hausmannite (trimanganese tetraoxide) by vdW-DF-cx -> bulk modulus B 132 GPa; vs measured: bulk modulus = 137.4 GPa
NaOsO3 in Pnma by B3LYP -> bulk modulus B 163 GPa; vs measured: bulk modulus = 152 GPa (orthorhombic perovskite, synchrotron XRD compression to 41 GPa)
2H-molybdenum diselenide by MS2, Reuss's bound, as under hydrostatic pressure -> bulk modulus B 11 GPa; vs measured: bulk modulus = 45.7 GPa
Pb in Fm-3m by r²SCAN+D4 -> bulk modulus B 46 GPa; vs measured: bulk modulus = 43 GPa (300 K)
wurtzite cadmium selenide, structure from r2SCAN with the rVV10 vdW correction by AFQMC, under hydrostatic pressure (remark: in a supercell of 12 atoms, carried to the infinite crystal by the RPA) -> bulk modulus B 59 GPa; vs measured: bulk modulus = 55 GPa
rock-salt barium monoxide by vdW-DF3-opt2 -> bulk modulus B 76 GPa; vs measured: bulk modulus = 69 GPa (NaCl type, mean cation polyhedral modulus, equals crystal's by symmetry)
alunite (KAl₃(SO₄)₂(OH)₆) by optB86b-vdW -> bulk modulus B 66 GPa
body-centered cubic molybdenum by SCAN -> bulk modulus B 278 GPa; vs measured: bulk modulus = 261.2 GPa (bcc, polycrystal, 293 K)